## PtNiS$_2$ (P4$_2$/m)
r2SCAN+rVV10 results
calculated energy band gap: 0.20 eV

## Si$_4$O$_{10}$ (P1)
r2SCAN+rVV10 results
magnetic moment: 0.07 Bohr magnetons per atom

## Mn$_3$N (P6$_3$22), (11-22)-oriented surface
DFT-r2SCAN results
γ$_{surf}$: 1.59 J/m^2

## MgGeO$_4$H$_2$ (P2$_1$)
r2SCAN+rVV10 results
calculated smallest valence-to-conduction band separation at the same k-point: 4.36 eV

## GdB$_2$C (Pmma)
DFT-r2SCAN results
average volume per atom: 11.5 Å^3/atom

## Ge$_2$Te (Pmma)
r2SCAN+rVV10 results
average volume per atom: 27.8 Å^3/atom

## Ru$_2$Zn$_2$O$_5$ (C2/m)
DFT-r2SCAN results
ΔE$_f$: -1.05 eV/atom

## Ca$_2$Bi$_2$P$_3$O$_{12}$Cl (P1)
DFT-r2SCAN results
shear modulus: 34 GPa
E-modulus: 86 GPa

## MoSi2-type FeAl2 (I4/mmm), (001) surface
DFT-r2SCAN results
work function: 3.32 eV

## GaCo$_3$Zr$_3$Ge$_2$ (P-62m), (20-21)-oriented surface
DFT-r2SCAN results
γ$_{surf}$: 1.94 J/m^2

## SiS$_3$ (Pmma)
r2SCAN+rVV10 results
average volume per atom: 23.0 Å^3/atom

## Sc$_2$ZnS$_4$ (Imma)
DFT-r2SCAN results
calculated smallest valence-to-conduction band separation at the same k-point: 0.74 eV
measured: Sc2ZnS4 (Fd-3m): band gap 2.07 eV (powder, diffuse reflectance)

## Al$_2$Cu$_2$O$_5$ (C2/m)
DFT-r2SCAN results
ΔE$_f$: -2.09 eV/atom

## SrPbLa2Ni2Ru2O12 (P-1)
DFT-r2SCAN results
ρ$_{calc}$: 7.42 g/cm^3
energy above the convex hull of competing phases: 7 meV per atom
cohesive energy per atom: 5.51 eV/atom
D(E$_F$): 0.00 per eV per atom

## α-MoO$_3$
r2SCAN+rVV10 results
magnetic moment: 0.00 Bohr magnetons per atom

## GaBi$_2$AgO$_5$ (P-1)
r2SCAN+rVV10 results
ρ$_{calc}$: 7.98 g/cm^3
energy above the convex hull of competing phases: 52 meV per atom
cohesive energy per atom: 4.19 eV/atom

## Li$_2$PdO$_6$H$_6$ (P-3)
r2SCAN+rVV10 results
ΔE$_f$: -1.23 eV/atom

## GeV$_3$OS$_4$ (Pm)
r2SCAN+rVV10 results
ΔE$_f$: -1.24 eV/atom

## NbNiAg$_3$O$_5$ (P1)
r2SCAN+U results
calculated smallest valence-to-conduction band separation at the same k-point: 1.56 eV

## W$_2$Nb$_2$Cr$_5$O$_{18}$ (P4$_2$nm)
r2SCAN+U results
shear modulus: 112 GPa
E-modulus: 289 GPa

## ZrNiMgO$_5$ (Cc), NSP calculation
r2SCAN+U results
ρ$_{calc}$: 5.08 g/cm^3

## CuRu3O12 (R3c)
r2SCAN+U results
remark: the magnetic order is undecided
magnetic moment: 0.06 Bohr magnetons per atom

## Pt$_3$Ru$_2$V$_5$ (P4/mmm)
DFT-r2SCAN results
ρ$_{calc}$: 11.83 g/cm^3
energy above the convex hull of competing phases: 288 meV per atom
cohesive energy per atom: 5.55 eV/atom
D(E$_F$): 0.66 per eV per atom

## Sc$_2$Te$_2$Se (Pbcn)
r2SCAN+rVV10 results
ΔE$_f$: -1.54 eV/atom